Computed values

SrLiSn (space group P-6m2)
functional: MACE-MPA-0 (machine-learned potential)
incompressibility: 27 GPa

CaSO (space group Imm2)
functional: AM05
V/N: 18.0 A^3/atom

Zn4CsAs3 (space group P4/mmm)
functional: DFT-LDA
V/N: 21.7 A^3/atom
lab value: volume = 23.08 Å³/atom (200 K, diffraction)

MgV5O12 (space group C2)
functional: HSE12s
net magnetic moment μ: 0.17 μ_B/atom

Mg2AgAuO4 (space group Cmmm)
functional: GGA-PBEsol
average DOS within approximately ±0.2 eV of the Fermi level: 0.366 states/eV per atom

SnFe3 (space group P6_3/mmc), biaxially strained by -0.5% in the (10-10) plane
functional: HSE
theoretical electronic band gap: 0.00 eV

Cu3CrLa2P4 (space group P-4m2)
functional: GGA-PBEsol
remark: doubtful
average DOS within approximately ±0.2 eV of the Fermi level: 0.468 states/eV per atom

HfSi6C3Ge4 (space group R3m)
functional: SOGGA
remark: doubtful: it includes the strain energy of another functional's geometry
E_f: 0.24 eV per atom

PdPt3Se8 (space group R-3), +1.6% biaxial strain in the (0001) plane
functional: PET-OMat-S (machine-learned potential)
elastic strain energy: 1.842 meV atom⁻¹
average in-plane stress (tensile positive): 0.943 GPa

Al2Pt2FeMnTi2 (space group P-4m2)
functional: DFT-LDA
net magnetic moment μ: 0.11 μ_B/atom

Bi2Li6SC4O16 (space group Fd-3)
functional: r²SCAN
V/N: 11.0 A^3/atom

NiCu6Al (space group P4/mmm)
functional: MACE-MPA-0 (machine-learned potential)
shear modulus (VRH average): 54.11 GPa
isotropic Young's modulus in the Voigt–Reuss–Hill (VRH) scheme: 143.2 GPa
C11: 170.1 GPa
C12: 113.2 GPa
C13: 121.0 GPa
C33: 166.2 GPa

M'-type lutetium tantalate
functional: r²SCAN
onset energy of strong light absorption (abs. coeff. 10/μm): 5.077 eV
reflectivity at 589 nm: 14.07 %
real refractive index (589 nm): 2.201
optical extinction coefficient at a wavelength of 589 nm: 0.000
real refractive index (193 nm): 2.494
optical extinction coefficient at a wavelength of 193 nm: 0.954

GaFe8C4 (space group I4/m)
functional: GGA-PBEsol
crystallographic density Dx: 7.646 g/cm^3
mean distance to the closest neighbouring atom: 1.934 Å
length of lattice vector a: 9.377 Å
lattice constant c: 2.789 Å
average nearest-neighbor distance at the 6-coordinate C site: 1.897 Å

Pt2NiCo (space group Pmmm), Pmmm ordering, 17% unlike pairs
functional: PET-OMat-S (machine-learned potential)
V/N: 13.4 A^3/atom

C20H12F2N4O4 (space group Cc)
functional: SevenNet-l3i5+D3(BJ) (machine-learned potential)
shear modulus (VRH average): 4.40 GPa
isotropic Young's modulus in the Voigt–Reuss–Hill (VRH) scheme: 11.87 GPa
polycrystalline Poisson's ratio ν (Hill average): 0.348

Al3Fe5 (space group Im-3m)
functional: HSE
net magnetic moment μ: 1.61 μ_B/atom

Pt3Ti (space group Pmmn), same cell size and shape as TiNi3
functional: GGA-PBEsol
reflectivity at 589 nm: 50.26 %
optical extinction coefficient at a wavelength of 589 nm: 2.616

PdCsO6Cl (space group P312)
functional: GGA-PBEsol
lowest Γ-point phonon frequency excluding acoustic modes (imaginary reported as negative): 54.06 cm^-1
average high-frequency dielectric constant: 5.159
long-wavelength index of refraction (isotropic average): 2.271

HfSi3C4 (space group Amm2), ordered variant in Pm
functional: M06-HF
theoretical electronic band gap: 6.70 eV

Cu4NaRbCl4I2 (space group Pm)
functional: DSH
theoretical Eg^dir: 5.056 eV

Li3Ru2Y (space group P6/mmm)
functional: HSE
net magnetic moment μ: 0.22 μ_B/atom

C10H14O4Pt (space group P-1), P = 2 GPa
functional: rVV10
theoretical electronic band gap: 2.14 eV

Al3TiHf4 (space group Fmmm), biaxially strained by +4.5% in the (001) plane
functional: r²SCAN
theoretical electronic band gap: 0.00 eV

Ni2PdFeN (space group P4/mmm)
functional: GGA-PBEsol
net magnetic moment μ: 0.77 μ_B/atom

Ti3SrBa2O9 (space group Amm2), biaxially strained by -3% in the (010) plane
functional: GGA-PBEsol
harmonic mean of the directional hole effective masses: 1.149 mₑ
elastic strain energy: 26.73 meV atom⁻¹
average in-plane stress (tensile positive): -12.09 GPa

yttrium tantalate (space group Cmc2_1)
functional: HSE06+BSE
electron–hole binding energy of the lowest direct excitonic state: 0.489 eV
excitation energy of the lowest-lying bright excitonic state: 4.828 eV
refractive index at λ = 589 nm from the Bethe–Salpeter equation: 2.210

Nb2ZrN (space group P4/nmm)
functional: vdW-DF2
average DOS within approximately ±0.2 eV of the Fermi level: 0.794 states/eV per atom

Ru7Si2O12 (space group C2/c)
functional: DFT-LDA
E_f: -1.23 eV per atom

PtMoGe (space group Pnma)
functional: PET-OMat-S (machine-learned potential)
E_f: -0.16 eV per atom

Zn2Be4Se5Te (space group P3m1)
functional: HSE
V/N: 19.9 A^3/atom

C2H3AgClN (space group P2_1/m), P = 3 GPa
functional: r2SCAN+D3(BJ)
V/N: 11.5 A^3/atom